{"compound": "CsCuF5", "space_group": "Cmc2_1", "method": "r²SCAN", "volume [Å³/atom]": 17.5}
{"compound": "CsGaCl4", "space_group": "I4_1/a", "measured": "CsGaCl4 (Pnma): volume 31.91 Å³/atom (diffraction)", "method": "GGA-PBE", "volume [Å³/atom]": 37.2}
{"compound": "EuZn", "space_group": "Pm-3m", "measured": "volume 27.61 Å³/atom (diffraction)", "method": "r²SCAN", "volume [Å³/atom]": 25.7}
{"compound": "Li2CaAg", "space_group": "Fm-3m", "method": "r²SCAN", "volume [Å³/atom]": 21.2}
{"compound": "Tl2V2HBr5", "space_group": "C2/m", "method": "r²SCAN+U+rVV10", "volume [Å³/atom]": 26.5}
{"compound": "CsTcH8", "space_group": "Cc", "method": "r²SCAN", "volume [Å³/atom]": 11.4}
{"compound": "SrSiF6", "space_group": "R-3m", "method": "PBE0", "volume [Å³/atom]": 11.9}
{"compound": "SrCa3S4", "space_group": "C2/m", "method": "HSEsol", "volume [Å³/atom]": 23.5}
{"compound": "Li2NiF5", "space_group": "Cm", "method": "r²SCAN+U", "volume [Å³/atom]": 10.2}
{"compound": "Zr2Mn4BeN2", "space_group": "I4mm", "method": "r²SCAN+rVV10", "volume [Å³/atom]": 12.8}
{"compound": "BaGeO2Te", "space_group": "Ima2", "method": "r²SCAN+rVV10", "volume [Å³/atom]": 24.4}
{"compound": "Sr2Zn2ZrN4", "space_group": "R-3m", "method": "r²SCAN", "volume [Å³/atom]": 13.9}
{"compound": "YPt4Al2", "space_group": "P4_2/mnm", "method": "GGA-PBE", "volume [Å³/atom]": 17.3}
{"compound": "cubic Laves phase NbBe2", "method": "GGA-PBE", "volume [Å³/atom]": 11.6}
{"compound": "ThZr2H7", "space_group": "I41md", "method": "r²SCAN", "volume [Å³/atom]": 9.6}
{"compound": "MgRh2Tl", "space_group": "Fm-3m", "method": "r²SCAN", "volume [Å³/atom]": 16.1}
{"compound": "Li4P2Se6", "space_group": "P-31m", "method": "r²SCAN+rVV10", "volume [Å³/atom]": 20.1}
{"compound": "FeF4", "space_group": "I4/mmm", "method": "r²SCAN", "volume [Å³/atom]": 12.2}
{"compound": "Li5RhO4", "space_group": "C2/m", "method": "r²SCAN", "volume [Å³/atom]": 9.9}
{"compound": "FeMoO4Br", "space_group": "Cm", "method": "r²SCAN+U+rVV10", "volume [Å³/atom]": 17.0}
{"compound": "La2O(CN2)2", "space_group": "C2/c", "measured": "volume 13.86 Å³/atom (diffraction)", "method": "r²SCAN", "volume [Å³/atom]": 14.0}
{"compound": "LiCu2NiS4", "space_group": "I-42m", "method": "r²SCAN", "volume [Å³/atom]": 17.8}
{"compound": "BaCa2F6", "space_group": "I4/mmm", "method": "r²SCAN", "volume [Å³/atom]": 15.4}
{"compound": "Rb2PaTaSe6", "space_group": "P-6m2", "method": "r²SCAN", "volume [Å³/atom]": 31.5}
{"compound": "Li2BaS2", "space_group": "I4/mmm", "system": "non-spin-polarized", "method": "GGA-PBE", "volume [Å³/atom]": 20.4}
{"compound": "Li3Ti3Cl14", "space_group": "P1", "method": "r²SCAN+rVV10", "volume [Å³/atom]": 23.6}
{"compound": "RbBr·H2O", "space_group": "Pmma", "method": "r²SCAN+D3", "volume [Å³/atom]": 22.6}
{"compound": "TaPO2N2", "space_group": "C2/c", "method": "r²SCAN+rVV10", "volume [Å³/atom]": 10.1}
{"compound": "PbHgO3", "space_group": "R-3c", "method": "r²SCAN", "volume [Å³/atom]": 14.1}
{"compound": "Mn(OH)3", "space_group": "Cc", "method": "r²SCAN+rVV10", "volume [Å³/atom]": 7.7}
{"compound": "CsAuTe", "space_group": "Pmma", "measured": "volume 39.55 Å³/atom (diffraction)", "method": "GGA-PBE", "volume [Å³/atom]": 45.4}
{"compound": "ZnFe2Se4", "space_group": "I-4", "method": "r²SCAN+rVV10", "volume [Å³/atom]": 23.2}